DFT results

HfVO4 in C2/m, ε_biax = +2.4% in the (001) plane
functional: HSE
lattice constant a: 12.96 Å
cell length b: 3.946 Å
c-axis lattice parameter: 6.541 Å
ρ_calc: 6.107 g/cm³
avg. NN distance r_NN: 1.897 Å
shortest center-to-vertex distance in the V coordination polyhedron: 1.661 Å

TaAl6 in C2/m
functional: r²SCAN
lowest Γ-point phonon frequency excluding acoustic modes (imaginary reported as negative): 112.4 1/cm

HfTi3WC5 in R3m
functional: PET-OMat-S (machine-learned potential)
compression modulus: 264 GPa

TlNa2Bi in Pmmn
functional: PET-MAD-S 1.6 (machine-learned potential)
E_f: -0.36 eV/atom

In5Al3P4Sb4 in R3m, ε_biax = +1.6% in the (0001) plane
functional: r²SCAN
mean atomic volume: 28.8 Å^3/atom

ZnO in P3m1, [11-20] axis strained uniaxially by +2.4%
functional: r²SCAN
onset energy of strong light absorption (abs. coeff. 10/μm): 3.027 eV
reflectance R at λ = 589 nm: 12.62 %
index of refraction n for 589 nm light: 2.047
imaginary part of the refractive index at 589 nm: 0.294
index of refraction n for 193 nm light: 2.014
imaginary part of the refractive index at 193 nm: 0.413
measured: unstrained ZnO (zincite, P63mc): refractive index = 2.013 (at 589 nm)

Ir4CuNi3 in P-1
functional: TM
remark: doubtful: it includes the strain energy of another functional's geometry
energy relative to the Fmm2 ordering: -1.548 meV/atom

TaCu3 in Fm-3m
functional: r²SCAN+SOC
DOS within ~0.2 eV of E_F: 0.370 states/eV per atom
average electron speed at the Fermi level: 4.424 10⁵ m/s

PtFe6Ni7 in P4/mmm, under an applied pressure of 4.5 GPa
functional: r²SCAN
lattice constant a: 2.532 Å
c-axis lattice parameter: 24.60 Å
ρ_calc: 9.908 g/cm³
avg. NN distance r_NN: 2.491 Å
shortest center-to-vertex distance in the Fe coordination polyhedron: 2.486 Å
distance from iron to the furthest atom in its first coordination sphere: 2.532 Å

cubic Ti3Sb
functional: r²SCAN
lattice constant a: 5.207 Å
ρ_calc: 6.242 g/cm³
avg. NN distance r_NN: 2.680 Å
shortest center-to-vertex distance in the Ti coordination polyhedron: 2.603 Å
distance from titanium to the furthest atom in its first coordination sphere: 3.189 Å
measured: a = 5.22 Å (A15)

Sc2MnNi3 in Cmmm, -0.8% uniaxial strain along [001]
functional: GGA-PBEsol
mean atomic volume: 13.9 Å^3/atom

PdNiInSn in P4mm, -1.2% uniaxial strain along [001]
functional: SOGGA
calculated band gap E_g: 0.00 eV

Ni2In-type SrF2, under an applied pressure of 3 GPa
functional: HSE
mean atomic volume: 13.7 Å^3/atom
measured: SrF2 (Fm-3m) at ambient pressure: volume = 16.26 Å³/atom (diffraction)

In3Al3P2As4 in P3m1, ε_biax = -0.75% in the (0001) plane
functional: PBEsol+D3(BJ)
electron band mass: 0.07 m_e

C4H6O2S2 in P-1, at 1.5 GPa
functional: HSE06+D3
mean atomic volume: 9.8 Å^3/atom
measured: C4H6O2S2 (P-1) at ambient pressure: volume = 10.92 Å³/atom (153 K, diffraction)

TiWAs in P-62m
functional: r²SCAN
ρ_calc: 10.93 g/cm³
avg. NN distance r_NN: 2.577 Å
lattice constant a: 6.947 Å
c-axis lattice parameter: 3.345 Å
mean distance d_avg of the 12 nearest atoms from the W site: 2.840 Å

Pd3In2 in P-3m1
functional: TPSS
remark: doubtful: it includes the strain energy of another functional's geometry
E_f: -0.34 eV/atom

Au2CdGeS3Te in Cm
functional: HSE
E_f: -0.23 eV/atom

ZrB12 in Fm-3m, +2% equibiaxial strain in (001), other strain components zero
functional: OFR2
calculated band gap E_g: 0.00 eV
measured: unstrained ZrB12 (Fm-3m): band gap = 0 eV (a metal, no gap)

wolframite-type InVO4 in P2/c, +2% biaxial strain in the (100) plane
functional: r²SCAN
mean atomic volume: 11.3 Å^3/atom
measured: unstrained InVO4 (Cmcm): volume = 13.53 Å³/atom (diffraction)

NbRu5CoAl5 in I-4m2
functional: GGA-PBEsol
remark: without LO-TO splitting
highest phonon wavenumber at q = 0 (without LO–TO splitting): 368 1/cm

Mn3Si in Pm-3n, under an applied pressure of 6 GPa
functional: HISS
magnetization M: 3.03 μB per atom

In2Ga4AlSb7 in R3m, +1.5% biaxial strain in the (11-20) plane
functional: r²SCAN
strain energy: 4.386 meV/atom
mean in-plane stress σ_∥ (positive = tensile): 1.534 GPa

C4H5N3O2 in P1, [100] axis strained uniaxially by +3%
functional: HSE06+D3
remark: doubtful
electron band mass: 2.62 m_e